Simulation summary

Task: estimate the PET-OMat-S (machine-learned potential) result for AgPd₂Sn₄ in R-3m, no. 166.
Answer: stiffness matrix element C44 21.22 GPa, VRH Poisson's ratio 0.388, v_L (polycrystal) 3.379 km/s, transverse wave speed c_T in a polycrystalline solid 1.447 km/s and Debye temperature derived from elastic moduli 171.5 K

Task: estimate the DFT (PBEsol) result for ordered MnAlSi₀.₇₅Ge₀.₂₅ in I4mm, no. 107 (in the ferromagnetic phase).
Answer: atomic volume 13.9 A^3/atom

Experiment gives MgGeO3 (Pbca) at ambient pressure an optical gap of 5.68 eV (polycrystal, 295 K, diffuse reflectance).
Task: estimate the hybrid DFT (HSE06) result for post-perovskite MgGeO₃ in Cmcm, no. 63 (at 8 GPa).
Answer: theoretical smallest valence-to-conduction band gap at the same k-point 5.256 eV

Task: estimate the PET-MAD-S 1.6 (machine-learned potential) result for La₂Pt₂Pd₄B in I4/mmm, no. 139.
Answer: formation energy from the elements -0.88 eV/atom

Task: estimate the DFT (PBEsol) result for Al₆AsN₅ in P31m, no. 157.
Answer: polycrystalline shear modulus in the Voigt-Reuss-Hill approximation 93.14 GPa, Hill-averaged Young's modulus 235.4 GPa, stiffness matrix element C11 298.3 GPa, stiffness matrix element C12 114.6 GPa and stiffness matrix element C13 86.66 GPa

Task: estimate the DFT (PBEsol) result for Lu₂S₃ in Pnma, no. 62 (-1% strain applied along the [001] axis).
Answer: theoretical smallest valence-to-conduction band gap at the same k-point 0.413 eV

Task: estimate the r2SCAN+D3(BJ) result for AlSeCl in Pmmn, no. 59.
Answer: atomic volume 21.4 A^3/atom

Q: What does DFT (LDA) give for Ag₂SiSe₃ in Cc, no. 9?
A: The theoretical smallest valence-to-conduction band gap at the same k-point is 1.065 eV.

Task: estimate the DFT (r2SCAN) result for YZn2Ga6 in P6/mmm.
Answer: average DOS within approximately ±0.2 eV of the Fermi level 0.363 states/eV per atom

Q: What does r2SCAN+SOC give for GdNiO₂ in P4/mmm, no. 123 (at 4 GPa)?
A: The average DOS within approximately ±0.2 eV of the Fermi level is 0.125 states/eV per atom, the largest atomic spin magnetic moment is 6.733 μB and the maximum absolute local orbital moment is 0.059 μB.

Q: What does rMS-RPBEl give for Pt₂AgCuAl₆ in P3m1, no. 156 (remark: doubtful: it includes the strain energy of another functional's geometry)?
A: The formation energy from the elements is -0.58 eV/atom.

Q: What does hybrid DFT (HSE06) give for ordered CdS₀.₅Se₀.₅ in Pmmn, no. 59?
A: The theoretical energy band gap is 0.63 eV.

Task: estimate the DFT (r2SCAN) result for Fe₆Cu₃PdNi₂ in P4/mmm, no. 123 (under biaxial strain of -2.25% in the (001) plane, other dimensions fixed).
Answer: theoretical energy band gap 0.00 eV

Task: estimate the MACE-MPA-0 (machine-learned potential) result for Lu₂Pd₃ZnSi₄ in P-4m2, no. 115 (remark: without LO-TO splitting).
Answer: highest optical phonon frequency at Γ 362 1/cm

Q: What does vdW-DF3-opt2 give for SnSi5Ge6 in C222?
A: The theoretical energy band gap is 0.48 eV.

Q: What does AM05 give for CoMoSe₄ in P2/c, no. 13?
A: The average DOS within approximately ±0.4 eV of the Fermi level is 0.564 states/eV per atom.

Task: estimate the hybrid DFT (HSE06) result for Zr4Ta4SiGe3 in Pm.
Answer: formation energy from the elements -0.78 eV/atom

Task: estimate the rev-vdW-DF2 result for Se₃Te₂ in Cc, no. 9 (+3.6% (001) biaxial strain).
Answer: conduction-band effective mass 0.44 m0

Q: What does DFT (LDA) give for CdMnSe₂ in Cm, no. 8 (under biaxial strain of +1.6% in the (001) plane, other dimensions fixed) (remark: doubtful)?
A: The orientationally averaged effective hole mass (harmonic average) is 0.321 m0.

Task: estimate the r2SCAN+SOC result for Re₃Se₂Te₄ in P-6m2, no. 187.
Answer: magnetization M 0.24 μB/atom

Q: What does rev-vdW-DF2 give for TeAsI in P2₁/m, no. 11 (-1.2% (100) biaxial strain)?
A: The atomic volume is 32.3 A^3/atom.

Q: What does DFT (LDA) give for C₈H₁₈N₂Te₄ in C2/m, no. 12 (at 1 GPa)?
A: The conduction-band effective mass is 1.43 m0.

Task: estimate the hybrid DFT (HSE06) result for Li2MgI4 in Cmmm.
Answer: density 4.202 g/cc, mean NN distance 2.942 Å, lattice parameter a 8.550 Å, length of lattice vector b 12.01 Å, c 4.202 Å and I-site bond distance averaged over the first neighbor shell 2.974 Å

Q: What does PET-OMat-S (machine-learned potential) give for Mn₂Pt₂PdNi in P4mm, no. 99?
A: The atomic volume is 14.4 A^3/atom.